Cs3NaAg2P2 (Pm, No. 6) was studied in r2SCAN+rVV10, where its V/N equals 32.1 Å^3/atom.
C12H9CdN3O4 (P-1, No. 2) was studied in r2SCAN+rVV10, where its V/N equals 9.7 Å^3/atom.
BaNiScTe3 (C2/m, No. 12) was studied in r2SCAN+rVV10, where its V/N equals 28.5 Å^3/atom.
Within r2SCAN meta-GGA, Sc4IrAu2Zn (R-3m, No. 166) is found to have a V/N of 18.5 Å^3/atom.
Within r2SCAN+rVV10, Ca5YTe6 (C2/m, No. 12) is found to have a V/N of 31.2 Å^3/atom.
Within r2SCAN meta-GGA, K3Ac(BO3)2 (P-3m1) is found to have a V/N of 16.4 Å^3/atom.
Within r2SCAN meta-GGA, Mg5Au6Al (Immm, No. 71) is found to have a V/N of 17.2 Å^3/atom.
Within r2SCAN meta-GGA, Ca2AgGa2 (P4/mbm, No. 127) is found to have a V/N of 23.4 Å^3/atom.
Within r2SCAN meta-GGA, RbLiY2O4 (Cmcm, No. 63) is found to have a V/N of 14.6 Å^3/atom.
alfredopetrovite (Al2(SeO3)3·6H2O) was studied in r2SCAN+rVV10, where its V/N equals 10.8 Å^3/atom.
Within r2SCAN+rVV10, CsDyGeBr6 (P312) is found to have a V/N of 39.6 Å^3/atom.
Within r2SCAN+rVV10, CsTlCeCl6 (P-31c, No. 163) is found to have a V/N of 37.3 Å^3/atom.
mercury(I) nitrate (P21, No. 4) was studied in r2SCAN+rVV10, where its V/N equals 14.6 Å^3/atom. Experimentally, it has a volume of 15.12 Å³/atom (diffraction).
Ag3Au4Ga (I4/mmm, No. 139) was studied in r2SCAN meta-GGA, where its V/N equals 17.2 Å^3/atom.
Bi3AlMo2O12 (C2/c, No. 15) was studied in r2SCAN meta-GGA, where its V/N equals 13.6 Å^3/atom.
Sc3CuN (Imma) was studied in r2SCAN meta-GGA, where its V/N equals 16.3 Å^3/atom.
Within r2SCAN meta-GGA, Li2BaSrH6 (Fm-3m) is found to have a V/N of 11.9 Å^3/atom.
Within r2SCAN meta-GGA, Pd4InSn (C2/m, No. 12) is found to have a V/N of 16.6 Å^3/atom.
Within r2SCAN+rVV10, Bi2Te (I41/amd) is found to have a V/N of 34.8 Å^3/atom.
Rb2PbCl2F4 (I4/mmm, No. 139) was studied in r2SCAN+rVV10, where its V/N equals 26.3 Å^3/atom.
Within r2SCAN+rVV10, Sr5Sb3F (I4/mcm) is found to have a V/N of 32.4 Å^3/atom.
Within r2SCAN+rVV10, CeVSb3 (Pbcm, No. 57) is found to have a V/N of 25.1 Å^3/atom.
Na2HgGeO4 (Pmn21, No. 31) was studied in r2SCAN meta-GGA, where its V/N equals 14.7 Å^3/atom.
Na2Cr(AsO4)(CO3) (P21/m, No. 11) was studied in r2SCAN+U, where its V/N equals 12.9 Å^3/atom.